Mn2AlB2 MAB phase [Cmmm] / GGA-PBEsol (remark: without LO-TO splitting) / highest-frequency Γ mode without LO–TO splitting: 924 cm-1
Cr$_2$Mo$_6$Ti$_3$Zr [R3m], lattice parameters set to Hf$_3$ZrMo$_6$Cr$_2$ values / GGA-PBEsol (remark: without LO-TO splitting) / highest-frequency Γ mode without LO–TO splitting: 333 cm-1
Sn$_3$CdTe$_4$ [P4/mmm] / PET-OMat-S (machine-learned potential) (remark: without LO-TO splitting) / highest-frequency Γ mode without LO–TO splitting: 108 cm-1
wurtzite SiGe [P6$_3$mc], P = 1 GPa / WC (remark: without LO-TO splitting) / highest-frequency Γ mode without LO–TO splitting: 412 cm-1; vs lab value: Si0.5Ge0.5 (diamond-type random alloy, Fd-3m): highest zone-centre phonon 490 cm⁻¹ (film, 300 K, Raman scattering)
POFCl$_2$ [P2$_1$/c], P = 8 GPa / r²SCAN+D3(BJ) (remark: without LO-TO splitting) / highest-frequency Γ mode without LO–TO splitting: 1341 cm-1
V6CN2 [P312] / PET-OMAD-S (machine-learned potential) (remark: without LO-TO splitting) / highest-frequency Γ mode without LO–TO splitting: 727 cm-1
Cs2Li2OIBr [I4mm] / MACE-MPA-0 (machine-learned potential) (remark: without LO-TO splitting) / highest-frequency Γ mode without LO–TO splitting: 384 cm-1
HfSr$_2$S$_4$ [I4/mmm] / GGA-PBEsol (remark: without LO-TO splitting) / highest-frequency Γ mode without LO–TO splitting: 401 cm-1
MoP [P$\bar{6}$m2] / LDA (remark: without LO-TO splitting) / highest-frequency Γ mode without LO–TO splitting: 422 cm-1; vs lab value: highest zone-centre phonon 409 cm⁻¹ (single crystal, Raman at room temperature)
D022 InPd$_3$, under biaxial strain of -1% in the (110) plane / HSE (remark: without LO-TO splitting) / highest-frequency Γ mode without LO–TO splitting: 204 cm-1
Zn$_4$MgSe$_5$ [I$\bar{4}$m2] / HSE (remark: without LO-TO splitting) / highest-frequency Γ mode without LO–TO splitting: 336 cm-1
PdPtSe$_4$ [C2/m], under biaxial strain of +1.5% in the (100) plane / rVV10 (remark: without LO-TO splitting) / highest-frequency Γ mode without LO–TO splitting: 205 cm-1
NbSe$_2$ [R$\bar{3}$m] / optB88-vdW (remark: without LO-TO splitting) / highest-frequency Γ mode without LO–TO splitting: 292 cm-1
AlInMg$_3$S$_6$ [R3m] / r²SCAN+D3(BJ) (remark: without LO-TO splitting) / highest-frequency Γ mode without LO–TO splitting: 447 cm-1
MnGe [P6/mmm], lattice parameters set to MnSn values / PET-OMat-S (machine-learned potential) (remark: without LO-TO splitting) / highest-frequency Γ mode without LO–TO splitting: 218 cm-1
rhombohedral Al$_4$C$_3$ / HSE (remark: without LO-TO splitting) / highest-frequency Γ mode without LO–TO splitting: 890 cm-1; vs lab value: highest zone-centre phonon 864.4 cm⁻¹ (powder, Raman)